DD-RSH-CAM predicts that KNa$_{3}$H$_{4}$ (space group No. 221) has a theoretical band gap of 5.7 eV.

r2SCAN+rVV10 gives Tl$_{2}$CdSiTe$_{4}$ (space group No. 121) a theoretical band gap of 0.9 eV.

HSE06 hybrid DFT predicts that LiCu3ZrSe4 (space group P-43m) has a theoretical band gap of 2.6 eV.

r2SCAN meta-GGA predicts that LaFeAs$_{2}$ (space group No. 129) has a theoretical band gap of 0.0 eV.

r2SCAN meta-GGA predicts that Ba2Cu5P7 (space group P-4m2) has a theoretical band gap of 0.0 eV.

HSE06 hybrid DFT predicts that KLi(OH)$_{2}$·H$_{2}$O (space group No. 9) has a theoretical band gap of 6.2 eV.

GW (G0W0 from r2SCAN) predicts that B3 AlAs (start: r²SCAN) has a theoretical band gap of 2.5 eV. When AlAs (F-43m) is measured, the band gap is 2.1 eV (zinc blende, photoresponse of surface barrier contact).

HSE06 hybrid DFT gives CdBeS$_{2}$ (space group No. 216) a theoretical band gap of 2.7 eV.

r2SCAN meta-GGA predicts that La$_{5}$Pb$_{3}$Se (space group No. 193) has a theoretical band gap of 0.0 eV.

DD-r2SCANH gives BeBO$_{2}$F (space group No. 33) a theoretical band gap of 12.0 eV.

r2SCAN+rVV10 gives Y3TiSb5 (space group P63/mcm) a theoretical band gap of 0.0 eV.

r2SCAN meta-GGA predicts that RbKHgBr$_{4}$ (space group No. 63) has a theoretical band gap of 2.9 eV.

r2SCAN+rVV10 predicts that Mn$_{2}$NiAl (space group No. 51) has a theoretical band gap of 0.0 eV.

r2SCAN meta-GGA gives Pd$_{2}$ScO$_{4}$ (space group No. 88) a theoretical band gap of 0.0 eV.

HSE06 hybrid DFT gives Cs3Li3As2 (space group P-62m) a theoretical band gap of 0.7 eV.

HSE06 hybrid DFT gives ScOF (space group No. 109) a theoretical band gap of 6.5 eV.

DFT (PBE) gives Ti$_{3}$In (space group No. 221) a theoretical band gap of 0.0 eV.

r2SCAN meta-GGA predicts that HgPd$_{2}$S$_{3}$ (space group No. 164) has a theoretical band gap of 0.0 eV.

r2SCAN+U gives LiNiO2 (space group P-1) a theoretical band gap of 0.2 eV. Experiment gives LiNiO2 (R-3m) a band gap of 0.4 eV (powder).

HSE06 hybrid DFT predicts that K$_{2}$LiBO$_{3}$ (space group No. 5) has a theoretical band gap of 5.4 eV.

HSE06 hybrid DFT gives RuK2SbO6 (space group R-3) a theoretical band gap of 2.2 eV.

HSE06 hybrid DFT gives LiYTeSe (space group No. 160) a theoretical band gap of 1.8 eV.

HSE06 hybrid DFT gives TlSbTeSe (space group No. 160) a theoretical band gap of 0.3 eV.

r2SCAN+U gives Fr2CoO3 (space group Cm) a theoretical band gap of 1.7 eV.